Simulation summary

In experiments on MgSiO3 (R-3) at ambient pressure, the highest zone-centre phonon is 802 cm⁻¹ (powder, 293 K, Raman spectroscopy). Within r2SCAN, rhombohedral MgSiO₃ (magnesium metasilicate) in R32 (at 2 GPa) (remark: without LO-TO splitting) is found to have a highest Γ-point phonon frequency of 849 1/cm. Sc2SbBi in P63/mmc (+1% biaxial strain in the (0001) plane) was studied in r2SCAN, where its atomic volume equals 27 Å^3/atom. orthorhombic scandium aluminum nitride Sc₂AlN₃ in Immm (at 10 GPa) was studied in r2SCAN, where its minimum optical phonon frequency ω_min at the Γ point (imaginary modes negative) equals 143.7 1/cm, its mean phonon thermal conductivity κph at a temperature of 300 K equals 18.45 W/mK and its average κL at room temperature (isotopically pure) equals 18.45 W/mK. Measurements on unstrained PtS2 (P-3m1) find a volume of 18.26 Å³/atom (diffraction). 1T-platinum disulphide in P3̄m1 (+1.5% biaxial strain in the (10-10) plane) was studied in SCAN+rVV10, where its atomic volume equals 19 Å^3/atom. Within PBEsol, B19 IrW (-0.75% biaxial strain in the (010) plane) is found to have a minimum optical phonon frequency ω_min at the Γ point (imaginary modes negative) of 104.2 1/cm. Cd8S6TeSe in Pm was studied in r2SCAN, where its formation energy equals -0.8 eV/atom. Within PBEsol, rhombohedral ordered AlP₀.₅Sb₀.₅ in R3m (at 1 GPa) is found to have an atomic volume of 24 Å^3/atom. rock-salt GaN in Fm-3m was studied in PBEsol, where its maximum zone-centre phonon frequency ω_max of the modelled cell equals 241.9 1/cm.